compound & symmetry & case & functional & estimated Stokes shift of the Ce³⁺ emission [eV] & estimated PL linewidth of each Ce(III) doublet component at T = 300 K [meV] \\
\hline
monoclinic CaLa5Si12ON21 & Cm & - & an estimate of Ce³⁺'s light (r2SCAN+U ΔSCF and a learned potential's force constants) & 0.41 & 273 \\
rhombohedral CaGeF6 & R-3 & - & an estimate of Ce³⁺'s light (PBEsol ΔSCF and a learned potential's force constants) & 0.13 & 152 \\
rhombohedral strontium orthoborate & R-3c & - & an estimate of Ce³⁺'s light (r2SCAN+U ΔSCF and a learned potential's force constants) & 0.34 & 232 \\
rhombohedral Lu3AlO6 & R-3 & - & an estimate of Ce³⁺'s light (PBEsol ΔSCF and a learned potential's force constants) & 0.13 & 153 \\
orthorhombic lithium strontium orthosilicate & Ama2 & - & an estimate of Ce³⁺'s light (r2SCAN+U ΔSCF and a learned potential's force constants) & 0.29 & 228 \\
orthorhombic Na11La3H8O6 & Cmmm & site: La1 & an estimate of Ce³⁺'s light (r2SCAN+U ΔSCF and a learned potential's force constants) & 0.27 & 253 \\
monoclinic Rb3Sr2NbO6 & C2/m & - & an estimate of Ce³⁺'s light (r2SCAN+U ΔSCF and a learned potential's force constants) & 0.39 & 263 \\
orthorhombic lanthanum sulfoiodide & Pbca & - & an estimate of Ce³⁺'s light (PBEsol ΔSCF and a learned potential's force constants) & 0.21 & 177 \\
monoclinic K3GdBr6 & P2_1/c & - & an estimate of Ce³⁺'s light (r2SCAN+U ΔSCF and a learned potential's force constants) & 0.10 & 120 \\